DFT results

DFT (r2SCAN) run on Mg3NiIr2 (space group Cmmm) finished: volume = 14.5 Å³ per atom
DFT (r2SCAN) run on Ca2MgPd3Al4 (space group #115) finished: volume = 19.6 Å³ per atom
DFT (r2SCAN) run on ZrPdPtAu (space group #119) finished: volume = 16.8 Å³ per atom
DFT (r2SCAN) run on La6Ru2Zn (space group C2/m) finished: volume = 28.1 Å³ per atom
DFT (r2SCAN) run on CeZn3As3 (space group #40) finished: volume = 22.1 Å³ per atom
r2SCAN+U+rVV10 run on Rb2FeSnBr6 (space group #71) finished: volume = 33.2 Å³ per atom
DFT (r2SCAN) run on TiNi4Rh (space group P6/mmm) finished: volume = 11.8 Å³ per atom
DFT (r2SCAN) run on Sr4Ca5 (space group #139) finished: volume = 48.9 Å³ per atom
DFT (r2SCAN) run on Cu2(PO4)(OH) (space group #14) finished: volume = 11.0 Å³ per atom [experimental value: volume 10.99 Å³/atom (120 K, diffraction)]
DFT (r2SCAN) run on Sr5Au4Ge (space group #123) finished: volume = 27.8 Å³ per atom
DFT (r2SCAN) run on VCoIrGa (space group #216) finished: volume = 13.0 Å³ per atom
DFT (r2SCAN) run on La3MgFe8 (space group #160) finished: volume = 17.1 Å³ per atom
r2SCAN+U run on CsInNpBr6 (space group #149) finished: volume = 45.7 Å³ per atom
DFT (r2SCAN) run on Ca4ScHf3As8 (space group #166) finished: volume = 22.9 Å³ per atom
DFT (r2SCAN) run on RbCo5S8 (space group C2/m) finished: volume = 16.3 Å³ per atom
DFT (r2SCAN) run on VRh8 (space group #139) finished: volume = 13.6 Å³ per atom
r2SCAN+rVV10 run on C13H14ClN3O3Pt (space group #2) finished: volume = 9.7 Å³ per atom
DFT (r2SCAN) run on Al2C (space group #164) finished: volume = 12.2 Å³ per atom
DFT (r2SCAN) run on Fe3Ni (space group #65) finished: volume = 11.5 Å³ per atom
r2SCAN+rVV10 run on Pd3AuBi6Sb2 (space group #148) finished: volume = 25.4 Å³ per atom
DFT (r2SCAN) run on La6PtAu5 (space group #71) finished: volume = 26.4 Å³ per atom
r2SCAN+U+rVV10 run on MgFe2I8 (space group #12) finished: volume = 38.5 Å³ per atom
DFT (r2SCAN) run on LaPt2Al5 (space group #71) finished: volume = 18.7 Å³ per atom
r2SCAN+U run on NaNpI6 (space group #148) finished: volume = 43.5 Å³ per atom
r2SCAN+rVV10 run on C4H10Cl2N2NiO2 (space group #14) finished: volume = 11.0 Å³ per atom [experimental value: volume 11.57 Å³/atom (150 K, diffraction)]
r2SCAN+rVV10 run on La6As3Se2S (space group #12) finished: volume = 28.3 Å³ per atom
DFT (r2SCAN) run on CaIn2Si2O8 (space group P21/c) finished: volume = 14.4 Å³ per atom
DFT (r2SCAN) run on MgRh2Ge (space group #123) finished: volume = 13.9 Å³ per atom
r2SCAN+rVV10 run on KRhH2F8 (space group #2) finished: volume = 13.1 Å³ per atom
DFT (r2SCAN) run on Ni2PtAl (space group #123) finished: volume = 12.3 Å³ per atom
DFT (r2SCAN) run on Cr2Pd9Ag (space group P4/mmm) finished: volume = 15.0 Å³ per atom
DFT (r2SCAN) run on ScZrPd6 (space group #123) finished: volume = 15.8 Å³ per atom